DFT results

Mg2NiSi (P63/mmc), (11-20) surface, 10.2 Å film by LDA → vacuum work function 4.23 eV
Hf2FeIr2CuGa2 (P-4m2), neutral Ga_Cu center, 32-atom cell, from the pure elements by r2SCAN+rVV10 (remark: doubtful: it includes the strain energy of another functional's geometry) → formation enthalpy 0.32 eV
Ba2BiTaO6 (R-3), Te substituting for Bi, 1 in 4 by HSE06 (remark: doubtful) → computed widest gap in the density of states around EF 1.726 eV; vs measured: Ba2BiTaO6 (R-3): band gap 3.2 eV (film, 40 nm, optical absorption)
delta-chromium, Lu_Cr center (14-fold site), 3.12% Lu by r2SCAN → cell parameter a 4.552 Å, ⟨dNN⟩ (dopant site, 14-fold coordination) 2.726 Å, per-atom volume change ΔV/V0 2.874 %
ThOHCl (R-3m), neutral Cl vacancy, 32-atom cell by rVV10 → total magnetic moment per cell 1 μ_B, maximum site-projected spin moment 0.055 μ_B
Rb3BiF6 (R3), neutral v_Rb center (site 3 of 3), 30-atom cell by HSE06 → avg. 1NN radial relaxation around the defect (+ outward, − inward) 0.425 Å, maximum host-atom displacement 0.974 Å
ordered Sb2Se1.5Te1.5 (Immm), (010) face, 9.1 Å film by BLYP → electronic density of states near the Fermi level (within about 0.2 eV) 0.569 states/eV per atom
La2TaN3O (Immm), neutral Ta_i center, 35-atom cell, from the pure elements by r2SCAN → formation enthalpy 4.33 eV
Ti2Ir2Co2ZnGa (P-4m2) by PBEsol+DMFT → largest long-lived d-shell local moment in the paramagnetic state 0.472 μ_B, maximum short-time (τ = 0) d-shell moment 1.562 μ_B
Y6VO12 (R-3) by BLYP+U (remark: doubtful: a missing or small moment may come from starting with too little spin, or none) → maximum site-projected spin moment 0.000 μ_B
Mg2Mn2Te3Se (Fmm2) by PBEsol (remark: not the ground state) → average volume per atom 30.0 Å³ per atom
Cs2UI6 (P-3m1), (10-10) face, 7.1 Å film by PET-OMat-S (machine-learned potential) → E_surf 0.04 J m-2
MgLaCu2Al (I-4m2) by PET-OMat-S (machine-learned potential) → formation enthalpy -0.26 eV/atom
Au3Ag2In2 (C2/m), (100) face, 5.9 Å film by BEEF-vdW → computed energy gap 0.00 eV
Ti4Mo3 (C2/m), (100) face, 9.5 Å film by r2SCAN → average distance from each atom to its closest neighbor 2.622 Å, z_max − z_min of the slab's atomic positions 8.564 Å, minimum distance between any two atoms 2.519 Å
delta′-SrSiO3 (P21/c), Se substituting for O (site 3 of 6), 1 in 24 by MS1 (remark: doubtful: it includes the strain energy of another functional's geometry) → substitution energy 5.02 eV
Si8C2Sn5Ge (I-42m) by r2SCAN → average volume per atom 21.6 Å³ per atom
AuSn3Sb (P2_1/c) by PBEsol → formation enthalpy -0.03 eV/atom
PdAuO2 (P6_3/mmc), neutral Au_Pd center, 32-atom cell, from the pure elements by HSE06 (remark: doubtful: it includes the strain energy of another functional's geometry) → formation enthalpy 1.36 eV
Ca2MnAlO5 (Cm) by PBEsol → electronic density of states near the Fermi level (within about 0.4 eV) 0.090 states/eV per atom, spin polarisation in the vicinity of the Fermi level 75.67 %, maximum site-projected spin moment 3.307 μ_B
TiV2 (I4/mmm), (110) face, 8.6 Å film by PBEsol → E_surf 2.35 J m-2
NaO2Br (P2_1/c), neutral O_i center, 32-atom cell, from the pure elements by HSE06 (remark: doubtful: it includes the strain energy of another functional's geometry) → formation enthalpy -0.11 eV
Y3Al2 (P4/mbm), neutral Al_Y center (6-fold site), 30-atom cell by sX-LDA → electronic density of states near the Fermi level (within about 0.4 eV) 1.010 states/eV per atom
Sc4PtCu2Al (R-3m) by PBEsol (remark: without LO-TO splitting) → highest-frequency Γ mode without LO–TO splitting 313 cm-1
Y4ScS4 (I4/m), In_Sc center, 1 in 4 by HSE06 → electronic density of states near the Fermi level (within about 0.4 eV) 0.426 states/eV per atom
MgY2F8 (C2/m), (001) face, 12.9 Å film by mBEEF (remark: doubtful: it includes the strain energy of another functional's geometry) → E_surf 0.73 J m-2
ordered ReS1.5Te0.5 (P-1), Cl_S center (site 2 of 3), 1 in 18 by r2SCAN+rVV10 → total magnetic moment per cell 1 μ_B, maximum site-projected spin moment 0.547 μ_B
Fe4CoPd2Ni (P4/mmm), neutral Fe_Ni center, 32-atom cell by PBEsol → electronic density of states near the Fermi level (within about 0.4 eV) 0.988 states/eV per atom, spin polarisation in the vicinity of the Fermi level -42.10 %, total magnetic moment per cell 56.53 μ_B, maximum site-projected spin moment 2.738 μ_B
NaLiZnO2 (C2/m), (100) face, 5.3 Å film by MACE-MPA-0+D3(BJ) (machine-learned potential) → E_surf 0.84 J m-2
PdNb2TeSe5 (Cm) by rVV10 → electronic density of states near the Fermi level (within about 0.4 eV) 0.244 states/eV per atom, excess enthalpy over a mechanical mixture of C2/m PdNb2Se6 and C2/m PdNb2Te6 -2.846 meV per atom
Ga2AlPAs2 (Imm2), (010) face, 11.9 Å film by GW (G0W0 from r2SCAN) → computed energy gap 1.85 eV
vanadium pentoxide (V2O5) (P2_1/c) by r2SCAN+rVV10 (remark: doubtful: it includes the strain energy of another functional's geometry) → formation enthalpy -2.41 eV/atom; vs measured: V2O5 (Pmmn): formation enthalpy -370.6 kcal/mol (298.15 K)